Simulation summary

PbSi3C2Ge2 (space group Cmm2), at 5 GPa / GFN1-xTB (tight binding) / atomic volume: 16.6 Å^3/atom
GeSi3C3Sn (space group Pm), -0.8% biaxial strain in the (010) plane / PET-OMat-S (machine-learned potential) / atomic volume: 14.1 Å^3/atom
hexagonal PtPb / PET-OMat-S (machine-learned potential) / atomic volume: 23.2 Å^3/atom [experiment: volume 21.49 Å³/atom (diffraction)]
monoclinic MgGeN$_2$ (space group P2$_1$/c), (010) biaxial strain, ε = -2% / PET-OMAD-S (machine-learned potential) / atomic volume: 12.2 Å^3/atom
YIn3N4 (space group Pm-3m) / DFT (LDA) / atomic volume: 12.9 Å^3/atom
orthorhombic GaAl$_2$N$_3$ (space group Cmc2$_1$) / DFT-PBEsol / atomic volume: 10.8 Å^3/atom
tetragonal Sr$_2$HfSnO$_6$ (space group P4/mmm) / MACE-MPA-0+D3(BJ) (machine-learned potential) / atomic volume: 13.8 Å^3/atom
rhombohedral RuIrSi$_4$ (space group R-3m), (0001) biaxial strain, ε = +1% / DFT-PBE / atomic volume: 15.5 Å^3/atom
hexagonal Mg$_2$Ni (space group P6$_2$22), (10-10) biaxial strain, ε = -2.4% / DFT-PBEsol / atomic volume: 16.1 Å^3/atom [experiment: unstrained Mg2Ni (P6222): volume 17.25 Å³/atom (diffraction)]
cubic SrTiO$_3$, (001) biaxial strain, ε = +1.5% / DFT-PBEsol / atomic volume: 12.1 Å^3/atom [experiment: unstrained SrTiO3 (Pm-3m): volume 11.91 Å³/atom (diffraction)]
tetragonal NaKCoF$_4$ (space group I4mm) / PET-OMat-S (machine-learned potential) / atomic volume: 15.0 Å^3/atom
ilmenite-type MgSnO$_3$ (space group R-3) / PET-MAD-S 1.6 (machine-learned potential) / atomic volume: 11.3 Å^3/atom
rhombohedral Mg$_5$Zn$_3$Se$_8$ (space group R3m) / PW91 / atomic volume: 20.7 Å^3/atom
B2 PdIn / DFT-r2SCAN / atomic volume: 17.5 Å^3/atom
Cd3GaC (space group Pm-3m) / DFT-r2SCAN / atomic volume: 19.6 Å^3/atom
gamma-GaSe (space group R3m), -1% biaxial strain in the (0001) plane / optB88-vdW / atomic volume: 25.8 Å^3/atom [experiment: unstrained GaSe (P63/mmc): volume 24.24 Å³/atom (diffraction)]
SnSTe (space group P-3m1) / PBE+D3(BJ) / atomic volume: 26.7 Å^3/atom
In2Al3N5 (space group R3m), -1% biaxial strain in the (0001) plane / PET-MAD-S 1.6+D3(BJ) (machine-learned potential) / atomic volume: 12.1 Å^3/atom
monoclinic WMoS$_2$Se$_2$ (space group Pm), +1.5% strain applied along the [100] axis / GFN1-xTB (tight binding) / atomic volume: 18.2 Å^3/atom
rhombohedral MgZnGe$_2$O$_6$ (space group R3), -0.8% strain applied along the [0001] axis / DFT-PBEsol / atomic volume: 9.8 Å^3/atom
Ba3HfSn2O9 (space group P4/mmm) / DFT-r2SCAN / atomic volume: 14.3 Å^3/atom
cubic TiS$_2$ (space group Fd-3m), at 4 GPa / GFN1-xTB (tight binding) / atomic volume: 17.0 Å^3/atom [experiment: TiS2 (C2/m) at ambient pressure: volume 39.12 Å³/atom (diffraction)]
trigonal PbHg$_3$Zn$_2$S$_6$ (space group P3m1) / PET-MAD-S 1.6 (machine-learned potential) / atomic volume: 25.0 Å^3/atom
monoclinic Al$_5$BN$_3$Sb$_3$ (space group Cm), at 3 GPa / PET-OMAD-S (machine-learned potential) / atomic volume: 15.8 Å^3/atom
TcN (space group Pm-3m) / MACE-MPA-0 (machine-learned potential) / atomic volume: 11.1 Å^3/atom
GeSi7C8 (space group P3m1) / r2SCAN+rVV10 / atomic volume: 10.5 Å^3/atom
sinoite (Si$_2$N$_2$O) / PW91 / atomic volume: 12.1 Å^3/atom [experiment: volume 11.81 Å³/atom (diffraction)]
orthorhombic LaScO$_3$ (space group Pnma) / MACE-MPA-0 (machine-learned potential) / atomic volume: 13.5 Å^3/atom [experiment: volume 13.31 Å³/atom (diffraction)]
FeCo6Pt7 (space group P4/mmm) / PET-OMat-S (machine-learned potential) / atomic volume: 13.5 Å^3/atom
rhombohedral LiNbO$_3$ (space group R3m) / MACE-MPA-0 (machine-learned potential) / atomic volume: 13.1 Å^3/atom [experiment: LiNbO3 (R3c): volume 10.63 Å³/atom (293 K, diffraction)]
rhombohedral NiAsO$_3$ (space group R3c) / SevenNet-l3i5 (machine-learned potential) (remark: not the ground state) / atomic volume: 11.1 Å^3/atom
orthorhombic HfSiO$_4$ (space group Cmmm) / DFT-PBEsol / atomic volume: 10.2 Å^3/atom [experiment: HfSiO4 (I41/amd): volume 10.73 Å³/atom (diffraction)]